Calculated properties

At the revM11 level, beta-CsSnBr3 shows a strong-absorption edge at α = 10 × 10⁴ cm⁻¹ of 6.153 eV, a reflectivity at 589 nm of 8.262 %, a n at 589 nm of 1.807, a k (589 nm) of 0.000, a n at 193 nm of 2.425 and a k (193 nm) of 0.338.

At the DFT (LDA) level, orthorhombic Ga2AlB2N5 [Imm2] (strained +3.6% in shear between [010] and [001]) (remark: doubtful) shows a hole effective mass m_h* harmonically averaged over directions of 0.802 m0.

According to DFT-HSE06, In3PbBi [P21/m] has an E_f of 0.01 eV/atom.

According to TM, tetragonal MgMn4Se2Te3 [I-4m2] (moments aligned ferromagnetically) has a highest spin moment of any atom of 4.413 μ_B.

According to DFT-PBEsol, HfMnAu6 [C2/m] has a DOS within ~0.2 eV of E_F of 0.407 states/eV per atom, a spin polarization near E_F of -14.00 % and a highest spin moment of any atom of 4.119 μ_B.

According to MACE-MPA-0 (machine-learned potential), tetragonal CaTa2O6 [P4/mmm] (remark: without LO-TO splitting) has a highest optical phonon frequency at Γ of 928 cm^-1.

According to SCAN, hexagonal GeSe [P6_3/mmc] (+2.4% biaxial strain parallel to (10-10), zero out-of-plane strain) has a DOS within ~0.2 eV of E_F of 0.142 states/eV per atom.

At the rMS-RPBEl level, Sc2W [I4/mmm] (on the lattice of U2W) shows a DOS within ~0.2 eV of E_F of 1.185 states/eV per atom and a Fermi velocity averaged over the Fermi surface of 2.681 10⁵ m/s.

At the HISS level, Y2AuPd3 [P4mm] (+0.5% uniaxial strain along [100]) shows a mean atomic volume of 19.7 Å^3/atom.

As measured, TiIr3 (Pm-3m) at ambient pressure has a volume of 14.21 Å³/atom (diffraction). According to PET-OMat-S (machine-learned potential), Cu3Au-type TiIr3 (under 8 GPa) has a mean atomic volume of 14.2 Å^3/atom.

According to rev-vdW-DF2, orthorhombic WMo3S6Se2 [Imm2] (strained +5.4% in shear between [001] and [100]) has a calculated VBM–CBM gap of 0.82 eV.

According to DFT-PBEsol, rhombohedral Ti3In2 [R-3m] has a DOS within ~0.2 eV of E_F of 0.977 states/eV per atom, a spin polarization near E_F of -28.32 % and a highest spin moment of any atom of 0.561 μ_B.